| Compound | Space group | Case | Theory | Remark | Result | expt. |
|---|---|---|---|---|---|---|
| Ba1 Mn1 P2 Se8 (10-10) surface | P-3 | 15.8 Å thick | SevenNet-l3i5 (machine-learned potential) | - | surface energy 0.02 J/m² | - |
| Po1 Se3 | Im-3m | - | r²SCAN | - | bulk modulus 68 GPa | - |
| baria | - | (10-10)-cut slab, ~8 Å thick, outermost Ba replaced by Pb | HISS+SOC | doubtful: the step to a band edge, which was taken from another method's bands, may not hold here | calculated smallest direct gap 2.762 eV | - |
| In2 La1 Mg1 Zn1 | I-4m2 | neutral Zn-site vacancy, simulation box of 25 atoms | GGA-PBEsol | - | density of states within about 0.4 eV of the Fermi level 0.477 states/eV per atom | - |
| In5 Pt1 (100) surface | P21/m | 12.5 Å thick | HSE | doubtful: it includes the strain energy of another functional's geometry | surface energy 0.56 J/m² | - |
| Hf2Nb2CN2 | Imm2 | - | r²SCAN | - | density of states within about 0.2 eV of the Fermi level 0.353 states/eV per atom | - |
| Ca1 P4 Ru6 | P-6m2 | - | r²SCAN | - | lattice constant a 6.945 Å; lattice constant c 3.665 Å | - |
| Cu2 Ge1 O4 | Fddd | Ta substituting for Ge, 1 out of 4 | SCAN+rVV10 | not the ground state | net spin moment of the cell 7 μB; largest spin moment on one atom 0.620 μB | - |
| K1 S4 Sn2 | Cm | - | GGA-PBEsol | - | volume 28.7 Å³ per atom | - |
| Ge11C | C2 | Al substituting for Ge (site 6 of 6), 1 in 22 | GGA-PBEsol | - | substitution energy -0.14 eV | - |
| Ge3 Ir4 La2 Zn1 | P-4m2 | - | mBEEF | - | density of states within about 0.4 eV of the Fermi level 0.521 states/eV per atom | - |
| high-pressure clinoenstatite (magnesium metasilicate) | C2/c | In substituting for Mg (site 1 of 2), 1 out of 12 | r²SCAN | - | lattice constant a 9.489 Å; lattice constant b 8.959 Å; lattice constant c 5.030 Å; mean distance from the doped site to its 6 nearest neighbours 2.296 Å; change in volume per atom 3.293 % | - |
| B4 V3 (010) surface | Immm | 4.5 Å thick | GGA-PBEsol | - | surface energy 4.50 J/m² | - |
| C1 Fe3 Zn1 | Pm-3m | Ga substituting for Zn, 1 out of 8 | HSE | doubtful: the cells may differ in a second way, such as a distortion that only some of them made, so their differences needn't come from the stated change | density of states within about 0.4 eV of the Fermi level 0.298 states/eV per atom; spin polarisation near the Fermi level -38.76 %; net spin moment of the cell 67.7 μB; largest spin moment on one atom 3.108 μB | - |
| TaMo3S6Se2 | P-6m2 | Cl substituting for S (site 3 of 3), 1 in 18 | r²SCAN+SOC | - | density of states within about 0.4 eV of the Fermi level 0.333 states/eV per atom | - |
| Bi2S2Te | R-3m | sheet, 3 layers | optB86b-vdW | - | electron affinity 5.04 eV | - |
| CaMo6Te6 | P-6 | - | r²SCAN | - | calculated gap between filled and empty levels 0.000 eV | - |
| O6 Pb1 Sc2 Zr1 | R3 | neutral antisite Zr on the Sc sublattice (site 1 of 2), pure-element reservoirs, 70-atom supercell | r²SCAN+rVV10 | doubtful: it includes the strain energy of another functional's geometry | formation energy 1.54 eV | - |
| SrCu2Se2 | P-3m1 | - | r²SCAN+D3(BJ) | - | formation energy -0.98 eV per atom | - |
| orthorhombic molybdenum hemicarbide | - | - | r²SCAN | - | lattice constant a 4.729 Å; lattice constant b 6.060 Å; lattice constant c 5.214 Å | a = 4.737, b = 6.032, c = 5.202 Å (powder XRD, on the paper's own axes) |
| germanium-III (100) surface | - | 8.9 Å slab, dangling bonds saturated with H | LAK | doubtful: it includes the strain energy of another functional's geometry | surface energy relative to the bulk and H2 molecules 0.231 J/m² | - |
| Cu1 Pt1 Zr4 (100) surface | I422 | 10.0 Å thick | r²SCAN | - | density of states within about 0.2 eV of the Fermi level 1.152 states/eV per atom | - |
| TiNb4Ge3 | I4/mcm | - | GGA-PBEsol | - | density of states within about 0.4 eV of the Fermi level 0.643 states/eV per atom; shear modulus (Hill average) 95.50 GPa; Young's modulus (Hill average) 244.8 GPa; elastic constant C11 348.5 GPa; elastic constant C12 128.4 GPa; elastic constant C13 105.5 GPa | - |
| Sr3CaZr4O12 | P-42m | - | rigid-ion Morse (force field) | - | highest zone-centre vibration of the computed cell 948.0 cm⁻¹ | - |